{"compound": "CuGaInO4", "space_group": "R3m", "system": "[0001] axis strained uniaxially by -1%", "method": "PW91", "theoretical electronic band gap [eV]": 0.00}
{"compound": "wurtzite beryllium oxide", "system": "[0001] axis strained uniaxially by -1.5%", "expt.": "unstrained BeO (wurtzite, P63mc): band gap 10.6 eV", "method": "GW (G₀W₀@PBE)", "theoretical electronic band gap [eV]": 10.37}
{"compound": "BaSrHf2O6", "space_group": "P4/mmm", "system": "+1.6% uniaxial strain along [100]", "method": "HSE06@PBE", "theoretical electronic band gap [eV]": 5.38}
{"compound": "Cr3MoO12", "space_group": "I4mm", "method": "GGA-PBE", "theoretical electronic band gap [eV]": 0.00}
{"compound": "IMg2P", "space_group": "R3m", "method": "GW (G₀W₀@PBE)", "theoretical electronic band gap [eV]": 2.19}
{"compound": "As3GaInSc", "space_group": "I4mm", "method": "HSE03", "theoretical electronic band gap [eV]": 0.00}
{"compound": "Cd2S3Se3Sn4", "space_group": "P2/m", "system": "+3% biaxial strain in (100), no Poisson relaxation", "method": "GGA-PBEsol", "remark": "doubtful: the gap is so narrow that the bands may be crossed or inverted", "theoretical electronic band gap [eV]": 0.12}
{"compound": "Bi4F3N3", "space_group": "C2/m", "method": "GGA-PBEsol", "theoretical electronic band gap [eV]": 0.00}
{"compound": "ORb", "space_group": "F-43m", "method": "GGA-PBEsol", "theoretical electronic band gap [eV]": 0.00}
{"compound": "MnSb2Se4", "space_group": "C2/m", "system": "spins ferromagnetic", "expt.": "MnSb2Se4 (C2/m): band gap 0.31 eV (powder, infrared diffuse reflectance)", "method": "HSE03", "theoretical electronic band gap [eV]": 0.95}
{"compound": "zinc blende ZnSe", "space_group": "F-43m", "expt.": "band gap 2.7 eV (p-type)", "method": "GGA-PBE", "theoretical electronic band gap [eV]": 1.16}
{"compound": "GeP8Si4Sn", "space_group": "Pm", "method": "optB88-vdW", "theoretical electronic band gap [eV]": 0.00}
{"compound": "copper gallium oxide", "space_group": "P4mm", "expt.": "CuGaO2 (phase not stated): optical gap 3.6 eV (direct absorption edge, at F and L points)", "method": "LDA+U", "theoretical electronic band gap [eV]": 0.00}
{"compound": "Ca2LiLuO12Ti4", "space_group": "I4/mmm", "system": "at p = 4 GPa", "method": "LDA", "theoretical electronic band gap [eV]": 1.92}
{"compound": "MgO6PtSr3", "space_group": "R-3c", "system": "[1-100] axis strained uniaxially by +1.6%", "method": "HSE06@PBE", "theoretical electronic band gap [eV]": 4.56}
{"compound": "Al5As6Ga", "space_group": "P31m", "method": "GGA-PBEsol", "theoretical electronic band gap [eV]": 1.27}